compound & space group & case & theory & remark & result & measured \\
\hline
La$_{4}$P$_{3}$Br & R$\bar{3}$m & - & r2SCAN & - & logarithmic mean energy of the phonons that couple in r2SCAN 12.3 meV; London penetration depth without defects in r2SCAN 69 nm; coherence length without defects in r2SCAN 789 nm; product of λ and the phonons' mean square energy in r2SCAN 123 meV² & - \\
Ba$_{2}$MgMoO$_{6}$ & Fm$\bar{3}$m & - & r2SCAN+rVV10 & - & magnetic moment 0.00 μB per atom & - \\
VMo2O6 & P42/mnm & - & r2SCAN & - & density 5.89 g/cm³; energy above competing phases 29 meV/atom; cohesive energy 5.93 eV/atom & - \\
zinc-blende InAs & F-43m & - & HSEsol & without LO-TO splitting & highest zone-center phonon 220 cm⁻¹ & highest zone-centre phonon 221.8 cm⁻¹ (polycrystal, 295 K, micro-Raman) \\
Ba2ZnAs2 & Ibam & - & r2SCAN+rVV10 & - & calculated band gap 0.88 eV & - \\
(10$\bar{1}$1) Sc$_{2}$InC MAX phase surface & - & - & r2SCAN+rVV10 & - & surface energy 1.49 J/m² & - \\
Gd$_{6}$MnPo$_{2}$ & P$\bar{6}$2m & - & HSE06 & - & calculated band gap 0.00 eV & - \\
(114) FeAl$_{3}$Si$_{2}$ surface & I4cm & no spin & r2SCAN & - & surface energy 1.41 J/m² & - \\
(310) Fe$_{5}$C$_{2}$ surface & C2/c & - & r2SCAN & - & surface energy 1.95 J/m² & - \\
(21$\bar{3}$1) C3A surface & R3 & - & r2SCAN & - & surface energy 1.29 J/m² & - \\
BaCuSiTe3 & Pc & - & HSE06 & - & lattice thermal conductivity in its best direction at 300 K by the Boltzmann equation in HSE06 0.31 W/(m K); share of the lattice thermal conductivity in HSE06 at 300 K that is left in grains of 50 nm 86.9 % & - \\
La2Pt3Ge & Pmm2 & - & r2SCAN & - & formation energy -1.16 eV per atom & - \\
SrSn$_{3}$Se$_{4}$ & R$\bar{3}$m & - & optB86b-vdW & - & magnetic moment 0.00 μB per atom & - \\
Nb4CrSi3 & I4/mcm & (210) surface & r2SCAN & - & work function 4.29 eV & - \\
(10$\bar{1}$) PdTe$_{5}$ surface & P2/m & - & r2SCAN+rVV10 & - & surface energy 0.43 J/m² & - \\
RbAuS & Cmcm & - & r2SCAN+rVV10 & - & shear modulus 10 GPa; Young's modulus 25 GPa & - \\
SrSmCoO4 & I4mm & - & HSE06 & - & density 7.10 g/cm³; energy above competing phases 20 meV/atom & - \\
Cd$_{3}$MnTe$_{4}$ & I$\bar{4}$2m & temperature: 300, mass of: Cd, mass: 24.3 & Boltzmann equation in r2SCAN, with Cd's mass set to 24.3 & without scattering by spins & mean lattice thermal conductivity at 300 K by the Boltzmann equation in r2SCAN, with one element's mass changed 8.58 W/(m K); lattice thermal conductivity in its best direction at 300 K by the Boltzmann equation in r2SCAN, with one element's mass changed 8.66 W/(m K); lattice thermal conductivity in its worst direction at 300 K by the Boltzmann equation in r2SCAN, with one element's mass changed 8.44 W/(m K); ratio of the best direction's lattice thermal conductivity to the worst's at 300 K by the Boltzmann equation in r2SCAN, with one element's mass changed 1.03; mean lattice thermal conductivity with one isotope of each element at 300 K by the Boltzmann equation in r2SCAN, with one element's mass changed 8.75 W/(m K); lattice thermal conductivity along a at 300 K by the Boltzmann equation in r2SCAN, with one element's mass changed 8.66 W/(m K) & - \\
Th5Rh2 & C2/c & - & r2SCAN with the coupling to phonons & - & Sommerfeld coefficient γ in r2SCAN 35.13 mJ/(mol K²) & - \\
Cu$_{2}$MgGeTe$_{4}$ & I$\bar{4}$2m & - & HSE06 & - & volume 28.6 Å³ per atom & - \\
LiBe$_{4}$P$_{3}$ & Cmcm & - & HSE06 & - & volume 13.2 Å³ per atom & - \\
Mg$_{2}$MnGa$_{3}$ & Cmcm & - & r2SCAN, from the optical spectrum & - & plasma energy of the free electrons 3.79 eV & - \\
SrRh$_{6}$B$_{4}$ & P6/mmm & - & r2SCAN & - & magnetic moment 0.00 μB per atom & - \\
KGaSb4 & Pnma & temperature: 300, mass of: K, mass: 2.0 & Boltzmann equation in r2SCAN, with K's mass set to 2 & - & share of the lattice thermal conductivity that is tunnelling between modes at 300 K by the Boltzmann equation in r2SCAN, with one element's mass changed 1.80 %; share of the heat-carrying phonons' scattering that is by four-phonon collisions at 300 K by the Boltzmann equation in r2SCAN, with one element's mass changed 13.2 %; free path beyond which half of the heat is carried at 300 K by the Boltzmann equation in r2SCAN, with one element's mass changed 34.7 nm; lattice thermal conductivity along a at 300 K by the Boltzmann equation in r2SCAN, with one element's mass changed 1.25 W/(m K); lattice thermal conductivity along b at 300 K by the Boltzmann equation in r2SCAN, with one element's mass changed 6.06 W/(m K); lattice thermal conductivity along c at 300 K by the Boltzmann equation in r2SCAN, with one element's mass changed 1.36 W/(m K) & - \\
SrIrGe$_{3}$ & I4mm & - & r2SCAN & - & formation energy -0.58 eV per atom & - \\
Er$_{5}$Si$_{3}$ & P6$_{3}$/mcm & - & r2SCAN & 4f moments left out & magnetic moment 0.00 μB per atom & - \\
Ra3Lu4O9 & R-3 & - & r2SCAN & - & density 9.52 g/cm³; energy above competing phases -41 meV/atom; cohesive energy 6.38 eV/atom & - \\
Ni$_{4}$SnGeO$_{8}$ & Immm & - & r2SCAN+U & - & shear modulus 83 GPa; Young's modulus 209 GPa & - \\
(21$\bar{3}$1) Sr$_{2}$Rh$_{12}$As$_{7}$ surface & P$\bar{6}$ & - & r2SCAN & - & surface energy 1.31 J/m² & - \\
(01$\bar{1}$5) Sc$_{3}$MgAu$_{4}$ surface & R$\bar{3}$m & - & r2SCAN & - & surface energy 1.27 J/m² & - \\
silver(I) perrhenate & I4$_{1}$/a & - & an optimally tuned hybrid (PBE-based, with a spin-orbit correction) & - & calculated excess of the least direct gap over the band gap, by the optimally tuned hybrid 0.16 eV & - \\
chalcopyrite silver gallium ditelluride & - & - & r2SCAN+rVV10 & - & lattice thermal conductivity along a at 300 K by the Boltzmann equation in r2SCAN 1.58 W/(m K); lattice thermal conductivity along b at 300 K by the Boltzmann equation in r2SCAN 1.58 W/(m K); lattice thermal conductivity along c at 300 K by the Boltzmann equation in r2SCAN 1.53 W/(m K); free path beyond which half of the heat is carried at 300 K by the Boltzmann equation in r2SCAN 43.2 nm; mean lattice thermal conductivity with one isotope of each element at 300 K by the Boltzmann equation in r2SCAN 1.57 W/(m K); share of the heat-carrying phonons' scattering that is by four-phonon collisions at 300 K by the Boltzmann equation in r2SCAN 26.6 % & thermal conductivity 1 W/(m K) (chalcopyrite, 300 K) \\